MgIn4As4Se (space group R3m); LDA (remark: doubtful: it includes the strain energy of another functional's geometry); formation energy per atom: -0.4 eV per atom
tetragonal Cu₂AuZn₃ (space group P4/mmm), with the lattice vectors of Pt₂AuZn₃; PBEsol; computed E_g: 0.0 eV
monoclinic Nb₂S₅ (space group P2₁/m); r2SCAN+D3(BJ); average Nb nearest-neighbor distance: 2.158 Å
trigonal ordered In₀.₂₅Ga₀.₅Al₀.₂₅Sb (space group P3m1); r2SCAN; average volume per atom: 31 Å^3/atom
tetragonal Nb₃W₂V (space group P4/mmm); HSE06; N(E) within ~0.2 eV of E_F: 0.908 states/eV per atom; single-crystal elastic constant C11: 331.5 GPa; single-crystal elastic constant C12: 144.3 GPa; single-crystal elastic constant C13: 198.0 GPa; single-crystal elastic constant C33: 305.4 GPa; single-crystal elastic constant C44: -4.63 GPa
orthorhombic MgZr₂In (space group Cmmm); HSE06; average volume per atom: 22 Å^3/atom
monoclinic CoPb₂I₆ (space group C2/m); rVV10; net spin moment: 0.3 μB/atom
tetragonal Nb₃VPt₆Zn₂ (space group I4mm); PBEsol; longitudinal sound speed in the polycrystalline material: 5.007 km s⁻¹; v_t (polycrystal): 2.689 km s⁻¹; θ_D from the mean sound velocity: 363.2 K
hexagonal TiCoGe (space group P6̄2m); PBEsol+DMFT; maximum dynamically screened moment of a d shell in the paramagnetic state: 0.247 μ_B; largest instantaneous d-shell magnetic moment: 1.613 μ_B; m*/m_band: 1.378
D022 MoNi₃; PBEsol; single-crystal elastic constant C13: 204.8 GPa; single-crystal elastic constant C33: 363.4 GPa; single-crystal elastic constant C44: 152.4 GPa; intraband plasma frequency ω_p (isotropic average): 4.500 eV; ω_p (basal plane): 5.214 eV; Drude plasma energy ħω_p along the c axis: 2.522 eV
rhombohedral magnesium indium selenide (space group R3̄m); LDA; computed min. direct gap: 0.295 eV
hexagonal V₂CIn (space group P6₃/mmc); r2SCAN (remark: without LO-TO splitting); highest Γ-point phonon frequency: 673 cm⁻¹
orthorhombic TaW₃ (space group Cmcm); BEEF-vdW; formation energy per atom: -0.1 eV per atom
monoclinic TaVPd₁₀ (space group C2/m); PET-OMat-S (machine-learned potential); formation energy per atom: -0.3 eV per atom
rhombohedral CsScSTe (space group R3m); HSE06; computed E_g: 1.5 eV
hexagonal Ti₆CoSe₂ (space group P6̄2m); PBEsol; lowest zone-centre optic mode frequency (negative when imaginary): 148.6 cm⁻¹; phonon-limited in-plane resistivity ρ_ab at 300 K: 156.8 uOhm cm; phonon-limited electrical resistivity ρ_c at 300 K: 21.96 uOhm cm; λ_ep: 0.375; conduction-electron mean free path at 300 K: 3.506 nm
orthorhombic Hf₂Nb₂CN₂ (space group Imm2); r2SCAN+SOC; average volume per atom: 13 Å^3/atom
Ti2Cr (space group Cmcm); PBEsol; N(E) within ~0.2 eV of E_F: 1.403 states/eV per atom
Ca6PtAg (space group Amm2), +0.75% uniaxial strain along [010]; HSE12+SOC; N(E) within ~0.2 eV of E_F: 0.549 states/eV per atom; E_strained − E_unstrained: 0.141 meV/atom; σ (uniaxial, tension positive): 0.162 GPa
HfZrPtSe6 (space group Cm); r2SCAN+SOC (remark: doubtful); effective mass of electrons: 1.13 m0
monoclinic ordered Lu₂Te₀.₅S₂.₅ (space group Pm); r2SCAN+D3(BJ) (remark: doubtful: it includes the strain energy of another functional's geometry); mixing enthalpy with respect to P21/m Lu₂Te₃ and P21/m Lu₂S₃: 16.44 meV/atom
rhombohedral In₂B₃AsBi₄ (space group R3m); r2SCAN; ρ: 7.867 g/cc; mean distance to the closest neighbouring atom: 2.443 Å; unit-cell parameter a: 3.541 Å; c: 68.39 Å; mean bond length between the B site and its 4 nearest neighbours: 2.280 Å
rock-salt lead selenide (space group Fm3̄m), P = 4 GPa; r2SCAN; average volume per atom: 28 Å^3/atom; vs experiment: PbSe (Fm-3m) at ambient pressure: volume = 28.71 Å³/atom (diffraction)
monoclinic Tl₂PbBr₂I₂ (space group C2/m); HSE06; formation energy per atom: -0.9 eV per atom
cubic dicobalt silicide (space group Fm3̄m), -2% (001) biaxial strain; HSE06; net spin moment: 0.8 μB/atom
tetragonal V₂CuAl (space group I4/mmm); PET-OMAD-S (machine-learned potential); lowest zone-centre optic mode frequency (negative when imaginary): 194.0 cm⁻¹
orthorhombic ordered Cs₀.₂K₀.₈Cl₀.₂I₀.₈ (space group Immm); r2SCAN; effective mass of electrons: 0.39 m0
Nb3Mo5 (space group C2); PBEsol; computed E_g: 0.0 eV
cubic Cu₇Si (space group Fm3̄m), uniaxially strained by -1% along [110]; HSE06; computed E_g: 0.0 eV
tetragonal MgPt₂Al (space group P4/mmm); HISS; average volume per atom: 15 Å^3/atom
trigonal HfSnS₂Se₂ (space group P3̄m1), -1.5% (0001) biaxial strain; rev-vdW-DF2 (remark: without LO-TO splitting); highest Γ-point phonon frequency: 342 cm⁻¹
Ga2S2Se (space group Imm2); HSE06; computed min. direct gap: 1.853 eV